Simulation summary

1. SrTa₂O₆ (Pnma, no. 62), substitutional Ca on the Sr site (CaSr), 1 in every 4 substituted: DFT-HSE06 calculated widest gap near the Fermi level 4.903 eV, calculated gap between filled and empty levels 4.903 eV; vs experiment: undoped SrTa2O6 (Pnma): band gap 4.4 eV (powder, diffuse-reflection absorption spectroscopy)
2. rock-salt ScS, substitutional Y on the Sc site (YSc), 1 in every 27 substituted: DFT-r2SCAN density of states within about 0.4 eV of the Fermi level 0.506 states/eV per atom
3. Sc2In2GaN5 (R3m), neutral Ga-on-In antisite (site 1 of 2), 30-atom cell, from the pure elements: DFT-PBEsol defect formation energy -0.46 eV
4. Ca₃Cu₂Al₇ (C2/m, no. 12), (100) surface, d_slab = 13.5 Å: DFT (LDA) (remark: doubtful: it includes the strain energy of another functional's geometry) surface energy 1.19 J/m2
5. Pt2Te3 (C2/m), W substituting for Pt (next to 3 Pt and 3 Te), 1 in 12: r2SCAN+rVV10 density of states within about 0.4 eV of the Fermi level 0.322 states/eV per atom
6. Ca2Rh3CuSb4 (P-4m2), neutral H interstitial, 30-atom cell: DFT-r2SCAN density of states within about 0.4 eV of the Fermi level 0.482 states/eV per atom
7. SrPbHf₂O₆ (Cm, no. 8): DFT-HSE06 energy of mixing from PbHfO3 and SrHfO3 in the Ima2 structure 6.903 meV/atom
8. MgTiIrPt (I4̄m2, no. 119): r2SCAN+SOC density of states within about 0.2 eV of the Fermi level 0.287 states/eV per atom, mean Fermi velocity 6.258 10⁵ m/s